formula; space group; functional; lowest optical phonon at the zone centre (negative if imaginary) [cm⁻¹]; mean electronic relative permittivity; long-wavelength refractive index (mean over directions); birefringence (extraordinary less ordinary index); lab value
cubic BaF₂; Fm-3m, No. 225; GGA-PBEsol; 182.0; 2.416; 1.554; 0.000; electronic permittivity 2.18, refractive index 1.4626 (fluorite, at 2576.6 nm, refractive index measurement quoted from the literature)